DFT results

Crystal & Space group & Case & Theory & Result & experiment \\
\hline
TaNbV3Mn & R3m & -2% biaxial strain in the (0001) plane & DFT-PBE & strain normal to the (0001) plane 2.051 % & - \\
CdMnTe2 & Cmmm & +2% biaxial strain in the (100) plane & PBE+rVV10L+U & largest spin moment on one atom 4.535 μB & - \\
WMoSi$_{4}$ & P4/mmm, No. 123 & +1% uniaxial strain parallel to [110] & DFT-PBEsol & lattice constant a 3.212 Å; lattice constant c 7.809 Å; density 8.081 g/cm³; mean distance to the nearest neighbour 2.587 Å; shortest distance from Si to its first shell of neighbours 2.569 Å; longest distance from Si to its first shell of neighbours 2.640 Å & - \\
ZrTiPdSi3 & Amm2 & - & PET-OMat-S (machine-learned potential) & volume 16.0 Å³/atom & - \\
zinc blende AlN & - & - & hybrid DFT (HSE06) & theoretical smallest direct gap 5.834 eV & AlN (F-43m): smallest direct gap 5.93 eV (film, spectroscopic ellipsometry) \\
Li4Br3Cl & Pm-3m & +2.25% shear strain between [001] and [110] & DFT-PBE & theoretical smallest direct gap 5.117 eV & - \\
RhCo & R-3m, No. 166 & -1% uniaxial strain parallel to [11-20] & DFT-PBE & lattice constant c 12.76 Å; density 10.47 g/cm³; mean distance to the nearest neighbour 2.615 Å; shortest distance from Rh to its first shell of neighbours 2.615 Å; longest distance from Rh to its first shell of neighbours 2.649 Å; mean transverse strain 0.267 % & - \\
LiMgPO4 & Pnma & - & HSEsol & theoretical smallest direct gap 7.419 eV & - \\
2H-WS2 & P63/mmc & - & GW (G0W0 from PBE) & theoretical band gap 1.48 eV & band gap 1.4 eV (indirect, bulk) \\
InCu$_{7}$O$_{4}$ & C2/m, No. 12 & - & DFT (r2SCAN) & hole mass (harmonic mean over directions) 1.487 m_e & - \\
HfTiO$_{4}$ & P-4m2, No. 115 & - & DFT-PBE & volume 10.8 Å³/atom & - \\
Ti$_{2}$MoN$_{3}$ & P-3m1, No. 164 & - & PET-OMAD-S (machine-learned potential) & shear modulus (Hill average) 122.1 GPa; Young's modulus (Hill average) 320.5 GPa; elastic constant C11 448.5 GPa; elastic constant C12 153.9 GPa; elastic constant C13 238.6 GPa; elastic constant C33 405.5 GPa & - \\